Li3Cr3SiO8 in P2 by PBE+U -> largest atomic spin magnetic moment 2.930 Bohr magnetons
Sn₃SiSe₈ in P3̄m1, -0.75% biaxial strain parallel to (0001) by PET-MAD-S 1.6+D3(BJ) (machine-learned potential) -> volume 24.7 Å³/atom
Ga₂PSb in P3m1 by PBE -> electronic density of states near the Fermi level (within about 0.2 eV) 0.055 states/eV per atom, GH 34.21 GPa, Young's modulus E in the Hill approximation 85.11 GPa, c11 102.3 GPa, c12 36.19 GPa, c13 23.00 GPa
PtNiSi in F-43m by PBEsol -> formation enthalpy -0.62 eV/atom
W₃Mo₅N₈ in P3̄m1 by PBEsol (remark: doubtful: the cells may differ in a second way, such as a distortion that only some of them made, so their differences needn't come from the stated change) -> electronic density of states near the Fermi level (within about 0.4 eV) 0.447 states/eV per atom
Sn₂Ge₂SSe₂Te in Pm by HSE06@PBE -> theoretical VBM–CBM gap 0.63 eV
MgMn2Se3 in Cmcm by PET-OMat-S (machine-learned potential) -> formation enthalpy -0.65 eV/atom
MnPdTe₂ in P3̄m1, under uniaxial strain of -0.5% in the [0001] direction by PBEsol -> cell parameter a 4.136 Å, unit cell dimension c 5.664 Å, ρ_calc 8.245 g/cc, mean nearest-neighbour (NN) spacing 2.769 Å, minimum first-shell distance around Mn 2.762 Å, longest Mn–X distance (X = first-shell neighbor) 2.832 Å
Mg2SiO4 in P-3m1, +1% uniaxial strain along [0001] by rigid-ion Morse (force field) -> volume 10.8 Å³/atom [experiment: unstrained Mg2SiO4 (Pnma): volume 10.37 Å³/atom (295 K, diffraction)]
froodite (Bi₂Pd), initial structure: C2/m by r2SCAN+D3(BJ) -> volume 25.1 Å³/atom [experiment: volume 24.95 Å³/atom (diffraction)]
1T-stannic selenide, +2% biaxial strain parallel to (0001) by PBEsol+D3(BJ) -> volume 24.1 Å³/atom [experiment: unstrained SnSe2 (P-3m1): volume 25.73 Å³/atom (diffraction)]
CuSnS₂ in P4mm by rev-vdW-DF2 (remark: doubtful) -> unit cell dimension c 3.733 Å